Computed values

When tetragonal ordered InSb$_{0.25}$P$_{0.75}$ (space group P$\bar{4}$m2) is calculated with r2SCAN, the magnetic moment is 0.00 μ_B/atom.
When Rh2IrPt6B (space group R3m) is calculated with r2SCAN, the heat of formation is -0.08 eV atom⁻¹.
Experiment gives F2 Pb1 (cubic, Fm-3m) a band gap of 5.0 eV. Experiment gives F2 Pb1 (phase not stated) a density of 8.44 g/cm³ (298 K). We ran r2SCANh on hexagonal F2 Pb1 (space group P6$_3$/mmc) and found that its calculated E$_g$ (direct) is 5.57 eV, its density is 9.17 g/cm³ and its energy relative to competing phases is 110 meV per atom.
We ran r2SCAN on rhombohedral Ga1 Ir4 Mn2 Zn1 (space group R$\bar{3}$m) and found that its magnetic moment is 0.00 μ_B/atom.
When monoclinic B1 Mg2 O5 Sc1 (space group P2/m) is calculated with HSE06, the calculated E$_g$ (direct) is 3.36 eV.
We ran HSE06 on orthorhombic Ir1 S3 Sc1 (space group Pnma) and found that its calculated E$_g$ (direct) is 1.70 eV.
When Na2GeN2 (space group Ibam) is calculated with HSEsol, the heat of formation is -0.20 eV atom⁻¹.
We ran PBE on orthorhombic Al1 Ni1 P1 (space group Pnma) and found that its magnetic moment is 0.00 μ_B/atom.
When CsMnHP3O10 (space group C2) is calculated with r2SCAN+U, the transport spin polarization for the optimal current direction is 0.0 %, the largest altermagnetic band splitting is 0.00 eV and the avg. altermagnetic splitting ΔE$_{avg}$ is 0.000 eV.
When tetragonal Co2 K1 Sn2 (space group I4/mmm) (without spin polarization) is calculated with r2SCAN, the heat of formation is 0.24 eV atom⁻¹.
When rhombohedral Te2 Tl1 Tm1 (space group R$\bar{3}$m) is calculated with r2SCAN+rVV10 (remark: 4f moments left out), the magnetic moment is 0.00 μ_B/atom.
When cubic H3 Lu1 Y1 (space group Fd$\bar{3}$m) is calculated with PBEsol, Reuss's bound at 300 K, the PBEsol Reuss bulk modulus K$_R$ at 300 K is 72 GPa.
When monoclinic Cl4 Fe2 O1 (space group C2/m) is calculated with r2SCAN+rVV10, the largest local moment is 3.44 Bohr magnetons, the magnetization is 0.00 T and the magnetic energy difference ΔE = E$_{other}$ − E$_{FM}$ (lowest-energy other order) is -258 meV per magnetic atom.
As measured, Bi2 O2 Se1 (I4/mmm) has a formation enthalpy of -438 kJ/mol (give or take 0.035, at 298 K, from decomposition pressures). We ran r2SCAN+D4 on rhombohedral Bi2 O2 Se1 (space group R$\bar{3}$) and found that its heat of formation is -1.05 eV atom⁻¹.
When monoclinic Cr1 Fe5 O8 (space group C2/m) is calculated with r2SCAN+U, the heat of formation is -1.77 eV atom⁻¹.
In the lab, Cs3 S4 Ta1 (Pnma) shows a volume of 35.46 Å³/atom (153 K, diffraction). When cubic Cs3 S4 Ta1 (space group I$\bar{4}$3m) is calculated with r2SCAN, the atomic volume is 37.7 Å^3/atom.
When tetragonal Ag2 Au1 In4 Tl2 (space group I4/mmm) is calculated with r2SCAN, the bulk modulus K is 52 GPa.
When Mn5GeSb2 (space group P21/m) is calculated with r2SCAN (remark: the magnetic order is undecided), the magnetic moment is 0.00 μ_B/atom.
We ran r2SCAN on NaCa3RuO6 (space group R-3c) and found that its heat of formation is -2.46 eV atom⁻¹.
When tetragonal Ba3 Mo1 O9 Tc2 (space group P4/mmm) is calculated with r2SCAN+U, the largest local moment is 1.49 Bohr magnetons and the magnetization is 0.00 T.
When hexagonal Hf1 Sc1 Ti1 (space group P6$_3$/mmc) is calculated with PBEsol, the magnetic moment is 0.00 μ_B/atom.
We ran PET-MAD, harmonic (on a structure that the potential relaxed and DFT didn't) on Mg3Zr2N4 (space group R-3m) and found that its frequency of the softest zone-centre optic mode with a machine-learning interatomic potential (negative when imaginary) is -82 cm⁻¹, its highest Γ-point phonon frequency without LO-TO splitting (machine-learning potential) is 744 cm⁻¹, its MLIP-predicted frequency of the softest cell-doubling mode (negative for an unstable mode) is -84 cm⁻¹, its largest imaginary phonon frequency from a machine-learning potential (given as negative, 0 if none) is -84 cm⁻¹ and its upper limit of the phonon spectrum predicted by an ML potential is 744 cm⁻¹.
We ran PBE on tetragonal O6 Os1 Sc1 Sr2 (space group I4/m) and found that its atomic volume is 13.0 Å^3/atom.
We ran r2SCAN+U on rhombohedral F12 Li2 V5 (space group R$\bar{3}$) (remark: the magnetic order is undecided) and found that its largest local moment is 2.28 Bohr magnetons, its magnetization is 0.15 T and its magnetic energy difference ΔE = E$_{other}$ − E$_{FM}$ (lowest-energy other order) is -94 meV per magnetic atom.